Formula & Symmetry & Case & measured & Method & Remark & Result \\
\hline
PdRuTi4 & P4/mmm & - & - & DFT-r2SCAN & - & density of states within about 0.2 eV of the Fermi level 0.651 states/eV per atom \\
Ga5IrSc3 & P31m & neutral Ga vacancy (9-fold site), 27 atoms per supercell, pure elements as reference & - & r²SCAN+SOC & doubtful: it includes the strain energy of another functional's geometry & defect formation energy 2.10 eV \\
FeCo2Si & Fm-3m & substitutional Rh on the Si site, site fraction 1/8 & - & PBEsol+DMFT & - & largest lasting moment of a d shell in the paramagnet 2.501 μB; largest instantaneous moment of a d shell 2.721 μB \\
β-ZrSi & Cmcm & (100) surface, 9.3 Å film & - & AM05 & - & density of states within about 0.2 eV of the Fermi level 0.721 states/eV per atom \\
delafossite InAgO2 & R-3m & substitutional Pd on the In site, site fraction 1/7 & - & DFT-r2SCAN & - & lattice constant a 3.264 Å; lattice constant c 18.94 Å; mean distance from the doped site to its 6 nearest neighbours 2.113 Å; change in volume per atom -1.294 % \\
ZnCdGeO4 & Cm & neutral Ge vacancy (6-fold site), 28 atoms per supercell, pure elements as reference & - & r²SCAN+rVV10 & - & defect formation energy 10.57 eV \\
Pd4Pt5Ru & P4/mmm & (110) surface plane, 7.7 Å thick layer & - & DFT-HSE06 & - & work function 5.37 eV \\
BiB2O4F & P32 & - & band gap 4.43 eV (powder, 295 K, UV-Vis diffuse reflectance) & PBE0 & - & calculated widest gap near the Fermi level 6.771 eV; calculated gap between filled and empty levels 6.771 eV \\
Mg2AuAg & Fm-3m & (110) surface, 9.2 Å film & - & DFT-HSE06 & doubtful: it includes the strain energy of another functional's geometry & surface energy 0.91 J/m² \\
SnZnCu2S4 & I-4 & substitutional Ag on the Zn site, site fraction 1/4 & - & DFT-r2SCAN & - & lattice constant a 5.414 Å; lattice constant c 10.94 Å; mean distance from the doped site to its 4 nearest neighbours 2.487 Å; change in volume per atom 1.040 % \\
ordered Ta0.5Nb0.5As & Imm2 & neutral Ta-on-Nb antisite, in-plane biaxial strain of -2.4%, (001)-oriented ({001} in the tetragonal setting), supercell size 36 atoms, elemental reference states & - & SOGGA11 & - & defect formation energy 0.30 eV \\
ReEuBa2O6 & Fm-3m & (110) surface plane, 11.9 Å thick layer & - & DFT-HSE06 & not the ground state & ionization potential 3.45 eV \\